First-principles data

Task: estimate the PET-OMat-S (machine-learned potential) result for NbSi5SnW2 (Cm, No. 8).
Answer: volume per atom 15.1 Å³ per atom

Q: What does PET-OMat-S (machine-learned potential) give for Ge2Mn6Sn4Y (P6/mmm, No. 191)?
A: The volume per atom is 16.6 Å³ per atom.

Q: What does MACE-MPA-0 (machine-learned potential) give for orthorhombic PtSi (Pnma, No. 62)?
A: The volume per atom is 15.2 Å³ per atom.
Measurements on it find a volume of 14.79 Å³/atom (diffraction).

Q: What does PET-OMat-S (machine-learned potential) give for double perovskite NiO6Sr2W (I4/m, No. 87) (remark: not the ground state)?
A: The volume per atom is 12.8 Å³ per atom.
In the lab, it shows a volume of 12.22 Å³/atom (diffraction).

Task: estimate the PBE result for I2Sr (Pnma, No. 62) (+1.5% axial strain in the [100] direction).
Answer: volume per atom 45.3 Å³ per atom
Experimentally, unstrained I2Sr (Pnma) has a volume of 42.38 Å³/atom (diffraction).

Task: estimate the GFN1-xTB (tight binding) result for SnSi5C6 (P3m1).
Answer: volume per atom 11.6 Å³ per atom

Task: estimate the LDA result for tetradymite-type Sb2SeTe2 (R-3m) (+0.75% biaxial strain in the (0001) plane).
Answer: volume per atom 29.4 Å³ per atom
Measurements on unstrained Sb2SeTe2 (R-3m) find a volume of 30.32 Å³/atom (302 K, diffraction).

Q: What does PBEsol give for CuMg4P3 (P-6m2, No. 187) (pressure: 1 GPa)?
A: The volume per atom is 18.2 Å³ per atom.

Q: What does r2SCAN give for Al2BaO6Zr (R32, No. 155)?
A: The volume per atom is 10.8 Å³ per atom.

Q: What does LAK give for Al2CSiZn (P3m1, No. 156) (pressure: 3 GPa)?
A: The volume per atom is 16.2 Å³ per atom.

Q: What does PET-OMAD-S (machine-learned potential) give for Sn3HfF10 (Pmmm) (at 9 GPa)?
A: The volume per atom is 12.2 Å³ per atom.

Task: estimate the PBEsol result for Hg4Mg2Se3Te3 (P3m1, No. 156).
Answer: volume per atom 31.1 Å³ per atom

Task: estimate the PET-OMat-S (machine-learned potential) result for ordered Hf0.4Zr0.6N (C2/m, No. 12) (biaxial ε_∥ = -1.2%, (010) plane).
Answer: volume per atom 11.8 Å³ per atom

Task: estimate the PET-OMat-S (machine-learned potential) result for Ta3Ru8Al (R3m).
Answer: volume per atom 15.5 Å³ per atom

Task: estimate the LAK result for wurtzite GaSb (P63mc).
Answer: volume per atom 30.8 Å³ per atom

Q: What does PET-MAD-S 1.6 (machine-learned potential) give for Si8Ge7C (F-43m)?
A: The volume per atom is 19.7 Å³ per atom.

Q: What does PET-MAD-S 1.6 (machine-learned potential) give for HfN2W (Pmm2, No. 25)?
A: The volume per atom is 10.8 Å³ per atom.

Task: estimate the PET-OMAD-S+D3(BJ) (machine-learned potential) result for Sc2GaAlS6 (R3) (-2% uniaxial strain along [0001]).
Answer: volume per atom 18.5 Å³ per atom

Task: estimate the GFN1-xTB (tight binding) result for Mo3ReS8 (Pmm2, No. 25) (biaxial ε_∥ = -1%, (010) plane) (remark: doubtful: it relaxed to a cell whose proportions differ from the given one's by over 8%).
Answer: volume per atom 17.4 Å³ per atom

Q: What does PBE give for calcite CaCO3 (R-3c)?
A: The volume per atom is 12.7 Å³ per atom.
In the lab, it shows a volume of 12.24 Å³/atom (diffraction).

Task: estimate the LDA result for In (R-3m).
Answer: volume per atom 25.2 Å³ per atom
Experimentally, In (I4/mmm) has a volume of 25.49 Å³/atom (diffraction).

Task: estimate the LDA result for NaNbO3 (P4/mbm) (at 8 GPa).
Answer: volume per atom 10.9 Å³ per atom
In the lab, NaNbO3 (Pbcm) at ambient pressure shows a volume of 11.89 Å³/atom (diffraction).

Q: What does rev-vdW-DF2 give for BrCrS (Pmmn, No. 59)?
A: The volume per atom is 22.0 Å³ per atom.

Task: estimate the CHGNet 0.3.0 (machine-learned potential) result for ordered InP0.5As0.5 (Cm, No. 8) (biaxial ε_∥ = +1.6%, (001) plane).
Answer: volume per atom 28.2 Å³ per atom

Q: What does PET-OMat-S (machine-learned potential) give for O4SiZr (P-6m2, No. 187)?
A: The volume per atom is 23.7 Å³ per atom.
Measurements on O4SiZr (I41/amd) find a volume of 10.90 Å³/atom (diffraction).

Task: estimate the LDA result for ordered W0.5Mo0.5S2 (P-6m2, No. 187) (+1.5% axial strain in the [0001] direction).
Answer: volume per atom 17.2 Å³ per atom

Q: What does PBE give for ordered Ta0.4Nb0.6N (R-3m, No. 166)?
A: The volume per atom is 10.8 Å³ per atom.

Task: estimate the PBEsol result for BaSr2Ti3O9 (P4/mmm) (-1.6% biaxial strain in the (001) plane).
Answer: volume per atom 11.7 Å³ per atom

Task: estimate the PBE result for CsAu3Se2 (P-3m1).
Answer: volume per atom 34.4 Å³ per atom
In the lab, it shows a volume of 29.64 Å³/atom (diffraction).

Q: What does PBEsol give for C4MoTa2V (C2/m, No. 12)?
A: The volume per atom is 10.3 Å³ per atom.

Task: estimate the LDA result for ordered InP0.5Sb0.5 (P3m1, No. 156) (pressure: 1 GPa).
Answer: volume per atom 28.4 Å³ per atom

Q: What does PBE give for CsCl-type CuSc?
A: The volume per atom is 17.4 Å³ per atom.
Measurements on it find a volume of 17.26 Å³/atom (diffraction).